Calculated properties

Formula; Space group; System; lab value; Method; Remark; Result
CuCl; P4_2/ncm; two-dimensional crystal, 3 monolayers; -; PET-OMat-S+D3(BJ) (machine-learned potential); -; energy of cleavage 0.35 J/m2
HfSO5; Pnma; -; -; DFT-PBE; -; "cell length a 11.64 Å; cell parameter along the b axis 5.555 Å; cell length c 6.952 Å; volumetric mass density 4.294 g/cm3; mean distance to the closest neighbouring atom 1.603 Å; average distance from S to its 4 nearest neighbors 1.478 Å"
Fe4Mn3Pt; P4/mmm; -; -; DFT-PBE; -; "electronic density of states near the Fermi level (within about 0.4 eV) 1.304 states/eV per atom; spin polarization near the Fermi level 19.04 %; maximum site-projected spin moment 2.260 μB"
NbAs2; C2/m; (010) face, t_film = 6.8 Å; -; DFT-PBE; -; "mean distance to the closest neighbouring atom 2.574 Å; height difference between the highest and lowest nuclei in the film 5.216 Å; minimum atomic pair distance r_min 2.502 Å"
AgTaO3; R-3c; (11-20) face, t_film = 5.5 Å; -; PET-OMat-S (machine-learned potential); -; surface energy γ 0.51 J/m2
Li3Pb; Fm-3m; neutral Pb vacancy, 32-atom cell, Pb-rich; -; PBE+D3(BJ); doubtful: it includes the strain energy of another functional's geometry; E_form 1.91 eV
ZnSnO3; P-1; Ta substituting for Sn, 1 in 6; undoped ZnSnO3 (R-3): optical gap 3.7 eV (at an unstated temperature, by optical absorption); vdW-DF; -; "calculated largest spacing between adjacent energy levels near the Fermi level 0.907 eV; calculated energy of the lowest unoccupied state relative to the highest occupied state 0.000 eV"
Ba2SrTi3O9; Pm; neutral missing Ba atom (site 1 of 2), simulation box of 30 atoms; -; DFT-PBEsol; doubtful: the moment doesn't fit the electron count, so bands are partly filled on this k-mesh; "calculated largest spacing between adjacent energy levels near the Fermi level 2.017 eV; calculated energy of the lowest unoccupied state relative to the highest occupied state 0.000 eV"
PbSbAsO6; P312; (11-20) surface, 7.8 Å film; -; HSE06@PBE; -; valence band maximum below the vacuum level 8.38 eV
BiSb3S2Te4; Cm; (010) surface, 6.3 Å film; -; DFT (LDA); doubtful: the cells may differ in a second way, such as a distortion that only some of them made, so their differences needn't come from the stated change; "mean distance to the closest neighbouring atom 2.698 Å; height difference between the highest and lowest nuclei in the film 5.392 Å"
Sb2STe2; R3m; -; -; PBE+D3(BJ); -; average volume per atom 28.4 Å³/atom
Mg2ZnO3; P-3m1; -; -; DFT-PBE; -; "cell length a 3.030 Å; cell length c 7.396 Å"